DFT results

HfBe8Sn7As16 in I-4 by r²SCANh -> average volume per atom 22.1 Å^3/atom
zincblende InSb by r²SCAN -> average volume per atom 35.2 Å^3/atom [experiment: volume 34.12 Å³/atom (diffraction)]
MgPtIn in Pnma by r²SCAN -> average volume per atom 19.2 Å^3/atom
Hg4CdSe5 in I-4m2 by r²SCAN+rVV10 -> average volume per atom 28.9 Å^3/atom
BaMoO3 in P4/mmm by r²SCAN+U -> average volume per atom 13.6 Å^3/atom
P4O6 in Fd-3m, non-spin-polarized by r²SCAN -> average volume per atom 18.6 Å^3/atom [experiment: P4O6 (P21/m): volume 16.60 Å³/atom (diffraction)]
ScRh2Sn2 in Pmmn by r²SCAN -> average volume per atom 19.2 Å^3/atom
NaGaP in C2/m by r²SCAN+rVV10 -> average volume per atom 21.8 Å^3/atom
Pd32C in P-43m, non-spin-polarized by r²SCAN -> average volume per atom 14.8 Å^3/atom
chalcopyrite CuBSe2 in I-42d by r²SCAN+rVV10 -> average volume per atom 16.7 Å^3/atom
L10 TiRh by r²SCAN -> average volume per atom 14.7 Å^3/atom [experiment: volume 14.95 Å³/atom (diffraction)]
Hf32BC32 in R3m, non-spin-polarized by r²SCAN -> average volume per atom 12.4 Å^3/atom
KMgAs in P4/nmm by r²SCAN -> average volume per atom 26.8 Å^3/atom
La5Ge3N in Pnma by r²SCAN+rVV10 -> average volume per atom 26.2 Å^3/atom
W54B in P4/mmm, non-spin-polarized by r²SCAN -> average volume per atom 15.8 Å^3/atom
Pt3ZrC32S16F48 in P-1 by r²SCAN+D4 -> average volume per atom 14.5 Å^3/atom